First-principles data

According to DFT-HSE06, tetragonal BaLa₂Sc₂O₇ (P4₂/mnm) has a computed energy gap of 5.32 eV. At the DFT (HSE06) level, NiWO4 (P2/c) shows a HSE06 band gap before the G0W0 quasiparticle correction of 3.98 eV. At the r2SCAN+rVV10 level, the (100) triclinic CaAs₂P surface (P1̄) shows a surface energy of 0.55 J m⁻². According to DFT-r2SCAN, rocksaline MgMoN₂ has an α_V/3 at 300 K (r2SCAN, full QHA) of 5.6 ppm/K and a proportion of the positive part of the thermal expansion coefficient α at 300 K cancelled by phonons with Grüneisen parameter γ < 0, from the r2SCAN functional of 0.00 %. At the AFQMC on cohesion (against r2SCAN) level, cubic NaCaIrH₆ (F4̄3m) shows an AFQMC correction to E_coh of -0.01 eV per atom. According to DFT-r2SCAN, L21 Co₂TiAl has a highest magnetic moment on any atom of 1.11 Bohr magnetons, a saturation magnetisation μ_0M_s of 0.00 T, a Fermi-level spin polarization magnitude of 0.00 % and an energy gain of the FM state over the most stable alternative spin configuration of -23 meV per magnetic atom. Experimentally, it has an ordered moment of 0.35 μB (for Co) and a saturation moment per atom of 0.185 μB (L2_1 Heusler). According to DFT-r2SCAN, orthorhombic Nb₂V₂CoNi (Amm2) has a density of 8.10 g/cm3, a formation energy ΔE_cp relative to the most competing phases of 24 meV per atom, a crystal binding energy relative to isolated atoms of 5.41 eV per atom and a DOS at E_F of 0.93 per eV per atom. According to r2SCAN+rVV10, rhombohedral KNa₂YBr₆ (R3) has a bulk elastic modulus of 19 GPa. According to PBE0, 4H-SrMnO3 (P63/mmc) has a highest magnetic moment on any atom of 2.53 Bohr magnetons, a saturation magnetisation μ_0M_s of 0.00 T and an energy gain of the FM state over the most stable alternative spin configuration of -79 meV per magnetic atom. Experimentally, SrMnO3 (cubic perovskite, Pm-3m) has an ordered moment of 2.6 μB (for Mn). According to r2SCAN+rVV10, tetragonal AgHg₂InSe₄ (I4̄2m) has a bulk elastic modulus of 51 GPa. At the DFT-r2SCAN level, tetragonal Pd₄Se (P4̄2₁c) shows a density of 10.60 g/cm3, a formation energy ΔE_cp relative to the most competing phases of -8 meV per atom, a crystal binding energy relative to isolated atoms of 3.96 eV per atom and a DOS at E_F of 0.45 per eV per atom. In the lab, Pd4Se (P-421c) shows a density of 10.74 g/cm³ (pycnometry). According to DFT-r2SCAN, tetragonal Ni₂GaGe₃ (P4̄m2) has a density of 7.46 g/cm3, a formation energy ΔE_cp relative to the most competing phases of 36 meV per atom, a crystal binding energy relative to isolated atoms of 4.16 eV per atom and a DOS at E_F of 0.32 per eV per atom. At the DFT-r2SCAN level, the (100) surface of antiperovskite Ti3InC (Pm-3m) shows a surface energy of 1.98 J m⁻². At the DFT-r2SCAN level, the (104) tetragonal Sc₄NiAu₃ surface (P4/mmm) (no spin) shows a work function of 3.65 eV. According to DFT-r2SCAN, cubic Y₁₂Co₆Ag (Im3̄) has a bulk elastic modulus of 49 GPa. According to r2SCAN+U, O3-sodium chromite has a highest magnetic moment on any atom of 2.45 Bohr magnetons, a saturation magnetisation μ_0M_s of 0.00 T and an energy gain of the FM state over the most stable alternative spin configuration of -19 meV per magnetic atom.